Simulation summary

Task: estimate the SevenNet-0 (machine-learned potential) result for ordered ZnGa1.5In0.5O4 [R-3m].
Answer: bulk modulus B 159 GPa

Task: estimate the PBEsol result for D022 Ni3W.
Answer: bulk modulus B 277 GPa

Task: estimate the PET-MAD-S 1.6+D3(BJ) (machine-learned potential) result for ordered RbCd0.5Zn0.5As [P-6m2].
Answer: bulk modulus B 31 GPa

Q: What does r²SCAN give for NiB [I41/amd]?
A: The bulk modulus B is 275 GPa.

Q: What does PBEsol give for PtSnGe [F-43m]?
A: The bulk modulus B is 118 GPa.

Q: What does LDA give for CrGe2 [I4/mmm]?
A: The bulk modulus B is 167 GPa.

Task: estimate the MACE-MPA-0 (machine-learned potential) result for BiSn3Al2Au4Sb2 [I-42m].
Answer: bulk modulus B 68 GPa

Task: estimate the HSE06 result for NiAgIn4 [P4/mmm].
Answer: bulk modulus B 66 GPa

Task: estimate the PET-OMat-S (machine-learned potential) result for SrLiSb [P4/nmm].
Answer: bulk modulus B 33 GPa

Q: What does MACE-MPA-0 (machine-learned potential) give for MnTi3Ta2 [R-3m]?
A: The bulk modulus B is 168 GPa.

Task: estimate the r²SCAN result for InCaSe2 [P4/mmm].
Answer: bulk modulus B 54 GPa

Q: What does PET-OMAD-S (machine-learned potential) give for Sr [Im-3m]?
A: The bulk modulus B is 12 GPa.
Experimentally, Sr (Fm-3m) has a bulk modulus of 12 GPa.

Task: estimate the PBEsol result for GaYO3 [R3c].
Answer: bulk modulus B 146 GPa

Task: estimate the HSE12s result for Zn2HgBeMg2Te6 [C2].
Answer: bulk modulus B 45 GPa

Q: What does PBEsol give for W3Nb3Ge2Si [P-62m]?
A: The bulk modulus B is 237 GPa.

Q: What does HSE06 give for NbScO4 [F-43m]?
A: The bulk modulus B is 80 GPa.

Task: estimate the PBEsol result for ordered Sn0.1Si0.9 [R3m].
Answer: bulk modulus B 84 GPa

Q: What does HSE12s+SOC give for Cs2RbPF6 [Fm-3m]?
A: The bulk modulus B is 33 GPa.

Q: What does PET-OMAD-S (machine-learned potential) give for Ge3TiO8 [P2/m]?
A: The bulk modulus B is 224 GPa.

Q: What does PBEsol give for Mg3BN3 [P4/mmm] (started as P4/mmm)?
A: The bulk modulus B is 119 GPa.

Task: estimate the PBEsol result for ordered Ti0.5Hf0.5Ga0.5Al0.5 [Pmmm].
Answer: bulk modulus B 122 GPa

Q: What does rVV10 give for ordered WS1.5Te0.25Se0.25 [Cm]?
A: The bulk modulus B is 53 GPa.

Q: What does PET-OMat-S (machine-learned potential) give for Hg2Cd2SeTe3 [Amm2]?
A: The bulk modulus B is 35 GPa.

Q: What does HSE06 give for ZnAgCd2Ba [I4mm]?
A: The bulk modulus B is 38 GPa.

Task: estimate the MACE-MPA-0 (machine-learned potential) result for LuSc2N [R-3m].
Answer: bulk modulus B 85 GPa

Task: estimate the MACE-MPA-0 (machine-learned potential) result for RbHI2 [I4/mcm].
Answer: bulk modulus B 10 GPa

Q: What does r²SCAN give for ordered Al0.75Ga0.25P0.5As0.5 [Pmm2]?
A: The bulk modulus B is 83 GPa.

Q: What does SevenNet-0 (machine-learned potential) give for Ti2NbCN2 [Amm2] (remark: doubtful: the cell is unstable against strain in DFT)?
A: The bulk modulus B is 265 GPa.

Q: What does PET-OMAD-S (machine-learned potential) give for Ga5ScN6 [Cm]?
A: The bulk modulus B is 171 GPa.

Task: estimate the PET-MAD-S 1.6 (machine-learned potential) result for Y3Au2Si [P4/mmm].
Answer: bulk modulus B 76 GPa

Q: What does MACE-MPA-0 (machine-learned potential) give for AuPdBa2P2 [P-6m2]?
A: The bulk modulus B is 64 GPa.

Task: estimate the HISS result for LaRh2Si2N [I4/mmm].
Answer: bulk modulus B 192 GPa